With PET-OMat-S (machine-learned potential), we obtain for hexagonal Th-Co-Au compound Th<sub>2</sub>CoAu<sub>3</sub> (P-6m2) (remark: doubtful: the cell and its end members may not have kept one structure) an energy relative to the composition-weighted average of ThAu<sub>2</sub> and ThCo<sub>2</sub> in their P6/mmm forms of 128.4 meV atom⁻¹.
Calculations on a neutral Se vacancy (site 2 of 4) in Pb2SnSe3 (P2/m) (24-atom cell, from the pure elements) with vdW-DF-C09 (remark: doubtful: it includes the strain energy of another functional's geometry) yield an E<sub>form</sub> of 2.26 eV.
With SCAN, we obtain for the (110) surface of c-BP (4.8 Å thick) (remark: doubtful: it includes the strain energy of another functional's geometry) a surface formation energy of 2.23 J/m^2.
With PBEsol, we obtain for a neutral lead vacancy (V<sub>Pb</sub>) in hexagonal PbSi<sub>2</sub>C<sub>3</sub> (P6<sub>3</sub>mc) (36 atoms/cell) (remark: doubtful: the moment doesn't fit the electron count, so bands are partly filled on this k-mesh) a total magnetization of the cell of 0.880 μ_B and a maximum site-projected spin moment of 0.201 μ_B.
With PBE, we obtain for monoclinic bismuth sulfide BiS<sub>2</sub> (C2/m) an average volume per atom of 25.5 Å3/atom.
Calculations on the (001) surface of Cu3Al2 (C2/m) (10.3 Å film) with r2SCAN yield a density of states within about 0.2 eV of the Fermi energy of 0.299 states/eV per atom.
Calculations on an aluminum substitutional on silicon (Al<sub>Si</sub>) in tetragonal ordered Sn<sub>0.25</sub>Ge<sub>0.625</sub>Si<sub>0.125</sub> (I-4) (1/4 substitution) with RPBE (remark: doubtful: it includes the strain energy of another functional's geometry) yield a ΔE<sub>sub</sub> of 0.06 eV.
With PBEsol, we obtain for the (100) surface of tetragonal lanthanum palladium antimonide LaPd<sub>2</sub>Sb<sub>2</sub> (P4/nmm) (4.6 Å thick) (remark: doubtful: the k-mesh, or the interpolation on it, may be too coarse) a density of states within about 0.2 eV of the Fermi energy of 0.508 states/eV per atom.
Calculations on the (010) surface of orthorhombic titanium silicide TiSi (Cmmm) (12.4 Å thick) with PBEsol yield a density of states within about 0.2 eV of the Fermi energy of 0.674 states/eV per atom.
Calculations on the (010) surface of orthorhombic Ca-Zn-Sn compound Ca<sub>2</sub>ZnSn (Amm2) (8.7 Å thick) with PBE yield a surface formation energy of 0.68 J/m^2.
With PBEsol, we obtain for a sheet of InGaSeTe (R3m) (3 layers) (remark: doubtful) an ionisation energy of 5.57 eV.
Calculations on the (11-20) surface of trigonal AlB<sub>2</sub>P<sub>3</sub> (P3m1) (6.8 Å thick) with HSEsol yield a calculated minimum vertical band gap of 1.525 eV.
Calculations on CuAu-type CuInSe<sub>2</sub> with PBEsol yield an average volume per atom of 24.1 Å3/atom. In the lab, CuInSe2 (I-42d) shows a volume of 24.24 Å³/atom (diffraction).
Calculations on hexagonal MoSeTe (P-6m2) with LDA yield a Voigt–Reuss–Hill shear modulus of 35.74 GPa, an aggregate Young's modulus Y (VRH) of 86.29 GPa, an elastic stiffness constant C<sub>11</sub> of 164.6 GPa and an elastic stiffness constant C<sub>12</sub> of 40.58 GPa.
With LDA+SOC, we obtain for the (010) surface of orthorhombic Ru-Pt compound Ru<sub>2</sub>Pt (Immm) (5.7 Å thick) an electron work function of 5.28 eV.
Calculations on a free-standing 2D crystal of tantalum platinum sulfide TaPt<sub>3</sub>S<sub>8</sub> with WC (remark: doubtful: it includes the strain energy of another functional's geometry) yield an E<sub>form</sub> of -0.47 eV atom⁻¹.
With HSE06, we obtain for a silver substitutional on strontium (Ag<sub>Sr</sub>) in rock-salt SrO (doped with 25% silver) a calculated largest gap near E<sub>F</sub> of 0.888 eV, a calculated electronic gap between occupied and empty levels of 0.000 eV and a maximum site-projected spin moment of 0.296 μ_B. Experimentally, undoped SrO (Fm-3m) has a band gap of 5.8 eV.
Calculations on a tantalum substitutional on tungsten (Ta<sub>W</sub>) in a sheet of tungsten telluride WTe<sub>2</sub> (doped with 25% tantalum) with r2SCAN yield a calculated largest gap near E<sub>F</sub> of 0.596 eV and a calculated electronic gap between occupied and empty levels of 0.000 eV.
With PBE+SOC, we obtain for the (010) surface of orthorhombic GaAl<sub>2</sub>PAs<sub>2</sub> (Imm2) (12.0 Å thick) a calculated minimum vertical band gap of 1.633 eV.
With PBE+D3(BJ), we obtain for a bismuth substitutional on molybdenum (Bi<sub>Mo</sub>) in trigonal ordered W<sub>0.5</sub>Mo<sub>0.5</sub>S<sub>1.5</sub>Se<sub>0.5</sub> (P3m1) (doped with 11.1% bismuth) (remark: doubtful) a calculated largest gap near E<sub>F</sub> of 0.406 eV.
Calculations on tetragonal zinc sulfide ZnS (I-4m2) (-1.5% biaxial strain in the (001) plane) with PBE yield an a-axis lattice constant of 3.785 Å and a c-axis lattice parameter of 5.540 Å.
Calculations on the (010) surface of orthorhombic titanium oxide TiO<sub>2</sub> (Pnma) (9.4 Å thick) with r2SCAN yield an EA of 4.34 eV. Measurements on TiO2 (phase not stated) find an electron affinity of 3.9 eV.
Calculations on orthorhombic ordered W<sub>0.25</sub>Mo<sub>0.75</sub>C (Imm2) with PBEsol yield an a-axis lattice constant of 2.893 Å, a unit-cell edge length b of 11.24 Å and a c-axis lattice parameter of 5.011 Å.
With PBE+D3(BJ), we obtain for a free-standing 2D crystal of monoclinic ordered WSe<sub>0.5</sub>Te<sub>1.5</sub> (Pm) (1L nanosheet) an average nearest-neighbor distance of 2.688 Å, a vertical height h between the lowest and highest atoms of 4.195 Å, an a-axis lattice constant of 3.403 Å and a unit-cell edge length b of 6.112 Å.